Ca4CoO5 [R3m] | r2SCAN+U+rVV10 | V/N: 13.0 A^3/atom
OsSn4As4 [P1] | r2SCAN | V/N: 24.3 A^3/atom
Rb2AgVSe4 [Fddd] | HSE06 | theoretical direct band gap: 1.71 eV
Lu4Ni [Pbcm] | PBE | magnetization M: 0.00 μ_B/atom
potassium azide (KN3) [C2/m] | HSE06 | theoretical bandgap energy: 5.57 eV
Ca2PaSi6 [R3m] | r2SCAN | V/N: 21.4 A^3/atom
CaCeO3 [Pnma] | r2SCAN | bulk elastic modulus: 127 GPa
ZrOsSi [Pnma] | r2SCAN | enthalpy of formation: -0.91 eV/atom
CaNiTeO6 [P312], element: Li | r2SCAN+U | theoretical bandgap of the Li-filled structure: 0.72 eV
Cr3MoO8 [C2/m] | r2SCAN+U | enthalpy of formation: -2.14 eV/atom
Sc3Co4Al [P4/mmm] | r2SCAN | V/N: 14.5 A^3/atom
LiAgS [Cmme] | r2SCAN | V/N: 18.1 A^3/atom
Na2AgBi [Cmcm] | r2SCAN+rVV10 | magnetization M: 0.00 μ_B/atom
AgBiOS [P4/nmm] | PBE | theoretical direct band gap: 0.78 eV
CH9P2O2N [P1] | r2SCAN+D4 | enthalpy of formation: -0.50 eV/atom
CoGeO3(OH) [Pm], spin polarisation off | r2SCAN | shear modulus: 145 GPa | modulus of elasticity: 352 GPa
Cs2NaCrBr6 [P-3m1] | r2SCAN+rVV10 | enthalpy of formation: -1.65 eV/atom
Ti3Sb [I4/mcm] | PBE | V/N: 18.4 A^3/atom [experiment: Ti3Sb (Pm-3n): volume = 17.76 Å³/atom (diffraction)]
Co2Be2Si [I4/mmm] | r2SCAN | shear modulus: 100 GPa | modulus of elasticity: 259 GPa
KSbS2 [Cc] | r2SCAN+rVV10 | V/N: 27.8 A^3/atom
Pt5Ga3 [Cmmm] | PBE | magnetization M: 0.00 μ_B/atom
ordered CsBa0.5Sr0.5I3 [C2/m] | r2SCAN+rVV10 | calculated density: 4.28 g/cm3 | energy relative to competing phases: 26 meV/atom | cohesive energy of the solid: 3.37 eV/atom
nickel pyrovanadate (Ni2V2O7) [C2/m] | r2SCAN+U | maximum local magnetic moment: 1.70 μ_B | net magnetization: 0.00 T | energy change from FM to the most stable non-FM ordering: -1.3 meV per magnetic atom
WO(PO4) [Pna21] | r2SCAN+U | maximum local magnetic moment: 0.41 μ_B | net magnetization: 0.12 T | energy change from FM to the most stable non-FM ordering: 1 meV per magnetic atom
Li2FeTiO4 [Cm] | r2SCAN+U | V/N: 9.2 A^3/atom
Mn4CrO8 [Cm] | r2SCAN+U | theoretical direct band gap: 1.05 eV
Li4Cr3Mo5O16 [Cm] | r2SCAN+U | calculated density: 5.11 g/cm3 | energy relative to competing phases: 54 meV/atom
FeCoNiSi [F-43m] | r2SCAN | V/N: 11.0 A^3/atom
TaPdIn [F-43m] | HSE06 | theoretical bandgap energy: 0.64 eV
Li4Cr2TcO7 [P1] | r2SCAN+U | V/N: 8.7 A^3/atom
mercury(I) perrhenate (HgReO4) [R-3m] | r2SCAN+rVV10 | calculated density: 6.71 g/cm3 | energy relative to competing phases: 74 meV/atom | cohesive energy of the solid: 4.71 eV/atom [experiment: HgReO4 (phase not stated): density = 7.23 g/cm³]
Li2MgCl4 [Imma] | r2SCAN | enthalpy of formation: -2.12 eV/atom